DFT results

Experimentally, Fe (δ, Im-3m) has a mean surface energy of 2.22 J/m² (high temperature, printed temperature unit doubtful). The (10-11) surface of hcp Fe (P63/mmc) (9.3 Å film) was studied in DFT (PBE) (remark: doubtful), where its surface energy per unit area equals 3.3 J m-2.
Within PBE+D3(BJ), Ga substituting for Sn (site 2 of 2) in ZrTiSn2S8 (P3m1) (1 in 6) is found to have a unit-cell parameter a of 3.573 angstrom, a c lattice constant of 22.57 angstrom, a mean dopant-site bond length (CN = 6) of 2.473 angstrom and a lattice volume change on a per-atom basis of -2.322 %.
ordered Zn$_{0.2}$Cd$_{0.8}$S$_{0.8}$Te$_{0.2}$ (I$\bar{4}$m2) was studied in PET-OMat-S (machine-learned potential), where its stiffness matrix element C44 equals 24.05 GPa, its ω$_{max}$(Γ) of the simulation cell equals 273.8 cm^-1 and its excess enthalpy over a mechanical mixture of I$\bar{4}$m2 Zn$_{5}$S$_{4}$Te and I$\bar{4}$m2 Cd$_{5}$S$_{4}$Te equals 10.14 meV/atom.
the CdZn$_{2}$Se$_{3}$(11$\bar{2}$0) surface (P3m1) (8.3 Å film) was studied in DFT (PBE), where its surface energy per unit area equals 0.2 J m-2.
Within PBE+D3(BJ), ordered MoS$_{0.75}$SeTe$_{0.25}$ (Pm) is found to have a unit-cell parameter a of 5.627 angstrom, a lattice parameter b of 3.255 angstrom and a c lattice constant of 12.62 angstrom.
Within MEAM (force field), the MoPt2-type VNi$_{2}$(010) surface (5.3 Å film) is found to have a surface energy per unit area of 2.5 J m-2.
SrHfBi$_{4}$Sb$_{2}$ (P$\bar{4}$m2) was studied in DFT-LDA (remark: doubtful: the cell and its end members may not have kept one structure), where its excess enthalpy over a mechanical mixture of P4/mmm SrHfBi$_{6}$ and P4/mmm SrHfSb$_{6}$ equals -7.292 meV/atom.
the FeCoAs$_{2}$(100) surface (Pmn2$_{1}$) (5.1 Å film) was studied in DFT (PBE) (remark: doubtful: it includes the strain energy of another functional's geometry), where its surface energy per unit area equals 2.0 J m-2.
Within DFT (PBE), aluminum at the silicon position (site 2 of 5) in Pt$_{4}$NiSi$_{5}$ (P3m1) (20% Al) is found to have a DOS within ~0.4 eV of E$_{F}$ of 0.373 states/eV per atom.
Antimony at the mercury position in HgAlInS$_{2}$Se$_{2}$ (C2) (1 in 5) was studied in PET-OMat-S (machine-learned potential), where its substitution energy equals 0.9 eV.
Neutral tantalum on the molybdenum site (next to 6 Te) in TaMo$_{3}$S$_{6}$Te$_{2}$ (P$\bar{6}$m2) (36-atom cell) was studied in PBE+D3(BJ), where its average outward movement of the atoms coordinating the defect site equals 0.056 angstrom and its displacement d$_{max}$ of the most displaced host atom equals 0.056 angstrom.
Within MACE-MPA-0 (machine-learned potential), a neutral Cu interstitial in Ba2ZrSnO6 (P4/mmm) (30-atom cell, from the pure elements) is found to have a ΔE$_{f}$ of 3.5 eV.
Within r2SCAN meta-GGA, Zn$_{7}$S$_{4}$Se$_{2}$Te (R3m) is found to have a calculated widest band gap in the vicinity of the Fermi level of 0.718 eV and a calculated HOMO-LUMO energy gap ΔE$_{HL}$ of 0.718 eV.
The (001) surface of C54 TiSi2 (Fddd) (4.3 Å film) was studied in DFT-LDA, where its DOS within ~0.2 eV of E$_{F}$ equals 0.795 states/eV per atom.
the ordered Sc$_{0.75}$Al$_{0.25}$N(11$\bar{2}$0) surface (R$\bar{3}$m) (4.7 Å film) was studied in DFT-LDA, where its ionization potential (IP) equals 3.4 eV.
Within HSE06@PBE, ordered Mg$_{0.4}$Cd$_{0.4}$Hg$_{0.2}$Te$_{0.2}$Se$_{0.8}$ (C2) is found to have a calculated bandgap energy of 1.7 eV.
In the lab, bulk ZnO (P63mc) shows a band gap of 3.37 eV (300 K). the ZnO(10$\bar{1}$0) surface (11.2 Å film) was studied in HSE06@PBE, where its calculated bandgap energy equals 2.6 eV.
Within DFT (PBEsol), SnGe (Pm) is found to have a DOS within ~0.4 eV of E$_{F}$ of 0.098 states/eV per atom.
Within r2SCAN meta-GGA, a neutral vacancy on the oxygen sublattice in rutile-type IrO$_{2}$ (24-atom cell, Ir-rich) (remark: doubtful: it includes the strain energy of another functional's geometry) is found to have a ΔE$_{f}$ of 2.1 eV.
Measurements on bulk Na2PdC2 (P-3m1) find a smallest direct gap of 2.09 eV (powder, diffuse reflectance). The (11-20) surface of Na2PdC2 (P-3m1) (6.7 Å film) was studied in r2SCAN meta-GGA, where its calculated direct gap E$_{g}$,dir equals 0.702 eV.
Within r2SCAN meta-GGA, the alpha-quartz GeO$_{2}$(0001) surface (P3$_{2}$21) (9.5 Å film) is found to have an electron affinity (EA) of 4.4 eV.
SnGeCSi$_{9}$ (Cm) was studied in PET-OMAD-S (machine-learned potential), where its V/N equals 19 A^3/atom.
Sc$_{2}$O$_{2}$Se (I4/mmm) was studied in SevenNet-0 (machine-learned potential), where its V/N equals 15 A^3/atom.
Within DFT (PBE), the MoB$_{4}$(110) surface (Immm) (7.6 Å film) is found to have a WF of 5.0 eV.